Benchmark for CsSbF4 (Pbam)

Volume
- calculated, DFT-r2SCAN: 19.96 Å³/atom
- lab: 20.03 Å³/atom (diffraction)